Computed values

| Compound | Symmetry | System | Method | Remark | Highest-frequency Γ mode without LO–TO splitting [1/cm] | experiment |
|---|---|---|---|---|---|---|
| wurtzite lithium iodide | - | +1.2% (0001) biaxial strain | DFT (PBE) | without LO-TO splitting | 284 | LiI (Fm-3m): highest zone-centre phonon = 144 cm⁻¹ (film, far-infrared transmission) |
| Fe$_{4}$HgCaO$_{8}$ | R3m | - | PET-OMat-S (machine-learned potential) | without LO-TO splitting | 641 | - |